Simulation summary

Q: What does DFT-PBEsol give for Fe₂CoNiB₄ (iron cobalt nickel boride) [Amm2] (-0.5% biaxial strain parallel to (010))?
A: The magnetic moment is 0.16 Bohr magnetons per atom.

Task: estimate the TASK result for CuAgPb₂S₂F₂ [P-4m2].
Answer: absorption edge at α = 10 μm⁻¹ 2.457 eV, R(589 nm) 23.12 %, refractive index at a wavelength of 589 nm 2.852, imaginary part of the refractive index at 589 nm 0.000, refractive index at a wavelength of 193 nm 2.461 and imaginary part of the refractive index at 193 nm 1.627

Task: estimate the DFT-r2SCAN result for Al₃BN₄ [R3m].
Answer: cell volume per atom 9.3 Å³ per atom

Q: What does PET-MAD-S 1.6 (machine-learned potential) give for Al₃BNP₃ [Cm] (-2% biaxial strain parallel to (010))?
A: The cell volume per atom is 15.2 Å³ per atom.

Task: estimate the DFT-PBEsol result for Pt₂Ni₃Ge₄ (platinum nickel germanide) [P3m1] (remark: without LO-TO splitting).
Answer: highest-frequency Γ mode without LO–TO splitting 356 cm⁻¹

Task: estimate the DFT-HSE06 result for Hf₂ZrTiN₄ (hafnium zirconium titanium nitride) [Pmmm].
Answer: softest optical mode frequency at q = 0 (negative if unstable) 108.4 cm⁻¹

Task: estimate the DFT-PBEsol result for ScSn₂N₃ (scandium tin nitride) [P-3m1].
Answer: elastic stiffness constant C33 309.8 GPa, elastic stiffness constant C44 52.49 GPa, Poisson's ratio (Voigt–Reuss–Hill average) 0.313, longitudinal sound speed in the polycrystalline material 6.094 km s⁻¹, speed of sound (shear waves, polycrystal) 3.177 km s⁻¹ and elastic Debye temperature θD 449.4 K

Task: estimate the PBEsol+DMFT result for RbIn2TiCl6 [R3] (+0.75% biaxial strain in the (0001) plane).
Answer: highest long-lived on-site d-electron moment in the paramagnetic (PM) phase 0.991 μ_B and maximum short-time (τ = 0) d-shell moment 1.388 μ_B

Experimentally, unstrained Li6UO6 (R-3m) has a volume of 11.35 Å³/atom (diffraction).
Task: estimate the r2SCAN+D4 result for Li₆UO₆ (lithium uranium oxide) [R-3m] (+2% biaxial strain parallel to (0001)).
Answer: cell volume per atom 11.7 Å³ per atom

Task: estimate the rigid-ion Morse (force field) result for Mg2SiO4 [P-3m1] (-2.4% biaxial strain in the (0001) plane, other dimensions held).
Answer: strain energy 9.940 meV per atom and average in-plane stress (tensile positive) -6.593 GPa

Task: estimate the N12 result for In₃NaP₂Te₂ [P-4m2].
Answer: cell volume per atom 30.7 Å³ per atom

Task: estimate the MACE-MPA-0 (machine-learned potential) result for Na2HfTaO6 [P4/mmm] (remark: without LO-TO splitting).
Answer: highest-frequency Γ mode without LO–TO splitting 793 cm⁻¹

Q: What does BEEF-vdW give for ZrRuSi (zirconium ruthenium silicide) [Pnma] (using the TiRuSi cell parameters)?
A: The mean density of states in a window of roughly ±0.4 eV centred on EF is 0.534 states/eV per atom.

Task: estimate the r2SCAN+SOC result for MoO2 [Pa-3].
Answer: magnetic moment 0.67 Bohr magnetons per atom

Task: estimate the HSE06+D3(BJ) result for C13H10N4S5 [C2] (at 1 GPa).
Answer: computed energy gap 1.05 eV

Q: What does DFT (LDA) give for Sb₂B₂P₃As [P3m1]?
A: The mean density of states in a window of roughly ±0.2 eV centred on EF is 0.234 states/eV per atom.

Task: estimate the DFT-HSE06 result for Ge2HfCl7F [Cm].
Answer: electron band mass 0.65 m_e

Q: What does rVV10 give for CAuClSe [Cmcm]?
A: The computed minimum direct energy gap is 1.620 eV.

Experiment gives unstrained MgO (periclase, Fm-3m) a refractive index of 1.735 (at 589 nm).
Q: What does DFT-PBEsol give for MgO (magnesium oxide) [P3m1] (using the ZnO cell parameters)?
A: The absorption edge at α = 10 μm⁻¹ is 4.304 eV, the R(589 nm) is 8.146 %, the refractive index at a wavelength of 589 nm is 1.799, the imaginary part of the refractive index at 589 nm is 0.000, the refractive index at a wavelength of 193 nm is 2.008 and the imaginary part of the refractive index at 193 nm is 0.395.

Task: estimate the DFT-HSE06 result for Al₃B₃Sb₄As₂ [P3m1].
Answer: mean density of states in a window of roughly ±0.4 eV centred on EF 0.036 states/eV per atom, Hill shear modulus 48.68 GPa, Young's modulus E in the Hill approximation 120.8 GPa, elastic stiffness constant C11 139.3 GPa, elastic stiffness constant C12 41.04 GPa and elastic stiffness constant C13 37.41 GPa

Task: estimate the DFT-r2SCAN result for In₂B₂NAs₃ [Amm2] (at 9 gigapascals).
Answer: mean density of states in a window of roughly ±0.2 eV centred on EF 0.356 states/eV per atom

Q: What does rev-vdW-DF2 give for GaAs5Se6Te3 [P3m1] (+3% biaxial strain in the (0001) plane, other dimensions held) (remark: doubtful: the gap is so narrow that the bands may be crossed or inverted)?
A: The computed minimum direct energy gap is 0.339 eV.

Task: estimate the DFT-HSE06 result for intermetallic TaTcIrAl [P4₂/mmc].
Answer: mean density of states in a window of roughly ±0.4 eV centred on EF 0.072 states/eV per atom

Task: estimate the HISS result for intermetallic Ba₂Mg₆In [P-3m1].
Answer: mean density of states in a window of roughly ±0.2 eV centred on EF 0.474 states/eV per atom

Task: estimate the r2SCAN+SOC result for intermetallic Fe₂Au₆Ni [C2/m].
Answer: mean density of states in a window of roughly ±0.2 eV centred on EF 0.467 states/eV per atom, highest spin magnetic moment among all atomic sites 3.320 μ_B and magnitude of the largest atomic orbital magnetic moment 0.053 μ_B

Q: What does PBEsol+D3(BJ) give for Na₂CsSbSe₄ [I-42m] (+0.8% strain applied along the [100] axis)?
A: The orientationally averaged effective hole mass (harmonic average) is 1.673 m_e.

Task: estimate the DFT-HSE06 result for Sr3Mg2Ag2As4 [P-3m1].
Answer: computed energy gap 0.79 eV

Task: estimate the PET-OMAD-S (machine-learned potential) result for intermetallic IrRh₆Cd [P4/mmm] (using the IrRh₆Zn cell parameters).
Answer: K0 311 GPa

Task: estimate the PET-MAD-S 1.6 (machine-learned potential) result for ZnCu₂GeS₄ [Aem2].
Answer: Hill shear modulus 32.31 GPa, Young's modulus E in the Hill approximation 84.83 GPa, ω_max(Γ) of the simulation cell 372.7 cm⁻¹, E − E(I-42m ordering) 4.403 meV per atom, Poisson's ratio (Voigt–Reuss–Hill average) 0.313 and longitudinal sound speed in the polycrystalline material 5.193 km s⁻¹

Task: estimate the DFT-PBEsol result for TiNbAlC [P-6m2].
Answer: computed energy gap 0.00 eV

Q: What does DFT-PBEsol give for MgCuInTe₃ (magnesium copper indium telluride) [Cm]?
A: The computed minimum direct energy gap is 0.458 eV.

Q: What does DFT-HSE06 give for hexagonal Ni₃N?
A: The cell volume per atom is 9.6 Å³ per atom.